According to r2SCAN+SOC, Ca_Ba in BaNb₄O₆ [P4/mmm] (1 in 4) has an average DOS within approximately ±0.4 eV of the Fermi level of 0.232 states/eV per atom.
At the r2SCAN+rVV10 level, the (100) surface of HfCoGe2 [P4/nmm] (11.3 Å film) shows a surface energy of 2.06 J/m².
According to BEEF-vdW, V₄C₃ [R3̄m] (remark: doubtful: it includes the strain energy of another functional's geometry) has an E_f of -0.51 eV/atom.
As measured, undoped InSe (P-6m2) has a band gap of 1.31 eV (4 K, near-band-edge photoluminescence peak). At the DD-r2SCANH level, Y_In (site 2 of 2) in epsilon-indium(II) selenide (1 in 16) shows a calculated widest gap in the density of states around EF of 1.612 eV and a calculated E_gap (HOMO-LUMO) of 1.612 eV.
According to PBEsol, a (101) film of V2Fe3Al (about 11 Å thick ({310} on the underlying cubic axes), with Co for the outermost Fe) has a calculated band gap of 0.00 eV.
According to PBEsol, Ti_Ni⁰ (site 1 of 3) in TiNi₇ [P6̄m2] (24-atom cell) has an average DOS within approximately ±0.4 eV of the Fermi level of 1.261 states/eV per atom, a spin polarization P close to the Fermi level of -2.15 %, a total magnetic moment per cell of 0.393 μB and a maximum local spin moment of 0.071 μB.
According to HSE06, a slab cut parallel to the (0001) plane of AcAt₃ (about 12 Å thick, with Cl for the outermost At) has a calculated band gap of 2.78 eV.
At the HSE12s level, the (010) surface of Ca₅MnP₄ [Cm] (4.0 Å film) (remark: not the ground state) shows a conduction band minimum below the vacuum level of 2.21 eV.
At the r²SCAN level, Cr_Mo in filled beta-Mn-type Mo₃Pt₂N (1 in 12) shows a lattice constant a of 6.830 Å, an average nearest-neighbor distance at the 2-coordinate dopant site of 2.065 Å and an atomic volume change ΔΩ/Ω0 of -1.018 %.
At the PBEsol level, Mg₂ZnHg₇S₆Se₄ [C2] shows a mixing energy relative to MgZn₄S₃Se₂ and MgHg₄S₃Se₂ in the I4̄m2 structure of 0.744 meV per atom.
According to HSE06, Hᵢ⁰ in CaInCl₃ [Cmcm] (30-atom cell) has a calculated widest gap in the density of states around EF of 1.634 eV, a calculated E_gap (HOMO-LUMO) of 1.188 eV, a total magnetic moment per cell of 1 μB and a maximum local spin moment of 0.265 μB.
According to PBEsol+DMFT, Ru2Co3Ni2 [Cm] has a maximum long-time d-shell magnetic moment in the paramagnetic phase of 0.680 μB and a max. instantaneous d moment of 1.595 μB.
According to vdW-DF3-opt2, the (110) surface of ScHfIrCu [F4̄3m] (9.1 Å film) has an average DOS within approximately ±0.2 eV of the Fermi level of 0.705 states/eV per atom.
According to PET-OMAD-S (machine-learned potential), the (001) surface of Mg₂IrZn₂ [C2/c] (9.9 Å film) has a surface energy of 1.32 J/m².
According to LDA, a (111) film of Mn3Sb (about 9 Å thick) has an average DOS within approximately ±0.2 eV of the Fermi level of 1.271 states/eV per atom, a spin polarization P close to the Fermi level of 7.04 % and a maximum local spin moment of 2.041 μB.
When LaSF (P4/nmm) is measured, the band gap is 2.71 eV (powder, diffuse reflectance). According to DD-r2SCANH, LaSF [Pnma] has a calculated widest gap in the density of states around EF of 4.734 eV and a calculated E_gap (HOMO-LUMO) of 4.734 eV.